| compound | space group | system | method | remark | result | experimental value |
|---|---|---|---|---|---|---|
| Ga5AlP3As3 | Pmm2 | +1% uniaxial strain along [001] | PET-OMat-S (machine-learned potential) | - | volume per atom 22.3 Å³ per atom | - |
| MgO2Zn | P-6m2 | uniaxial strain ε = -0.8% along [0001] | rigid-ion Morse (force field) | - | volume per atom 11.0 Å³ per atom | - |
| CNV2 | P4/mmm | biaxial ε∥ = -0.8%, (110) plane | PET-OMat-S (machine-learned potential) | - | wavenumber of the lowest-lying optical phonon at the Brillouin zone centre (negative if imaginary) 107.9 cm^-1 | - |
| Fe2HfMoSb2 | R3m | biaxial ε∥ = +1.5%, (0001) plane | PET-OMAD-S (machine-learned potential) | - | volume per atom 17.5 Å³ per atom | - |
| α-quartz O2Si | - | P = 4.5 GPa | DFT-LDA | - | electron band mass 0.48 m₀ | O2Si (amorphous): electron mass 0.5 m_e (film, tunnelling effective mass, thermally grown thin oxide, Fowler-Nordheim tunnelling) |
| GeSi3Ti4 | P2/m | - | DFT-LDA | - | volume per atom 14.2 Å³ per atom | - |
| Ge2SiSn | P-4m2 | - | HSEsol | - | calculated minimum direct band gap 0.631 eV | - |
| GeSi | R-3m | biaxial ε∥ = -0.75%, (0001) plane | optB88-vdW | - | calculated energy band gap 0.44 eV | Si0.5Ge0.5 (alloy, amorphous): optical gap 1.45 eV (film, hydrogenated a-Si,Ge:H, about 50 at.% Ge, glow discharge, Tauc plot) |
| NaCl-type HLi | - | biaxial ε∥ = +2%, (001) plane | MACE-MPA-0 (machine-learned potential) | - | volume per atom 8.2 Å³ per atom | unstrained HLi (Fm-3m): volume 8.45 Å³/atom (diffraction) |
| Sn2GeSi5 | Cm | +0.8% uniaxial strain along [001] | DFT (PBEsol) | - | volume per atom 23.7 Å³ per atom | - |
| O6SnSr2Ti | Fm-3m | biaxial ε∥ = +0.5%, (110) plane | DFT (PBE) | - | total energy per atom referenced to zero strain 0.522 meV atom⁻¹; average in-plane stress (σxx + σyy)/2 (tensile > 0) 1.520 GPa | - |
| Al3Ga2N8Sc3 | Cm | - | SCAN | - | electron band mass 0.70 m₀ | - |
| AlN2Sc | R-3m | - | HSE06 hybrid DFT | - | calculated minimum direct band gap 3.927 eV | - |
| SSeZr | P-3m1 | - | GFN1-xTB (tight binding) | doubtful: it relaxed to a cell whose proportions differ from the given one's by over 8% | incompressibility 42 GPa | - |
| ReSe8W3 | P-6m2 | uniaxial strain ε = +0.8% along [11-20] | DFT-LDA | - | magnetic moment 0.00 μ_B/atom | - |
| GePt4Si3 | Pm | - | PET-OMat-S (machine-learned potential) | - | formation energy -0.61 eV atom⁻¹ | - |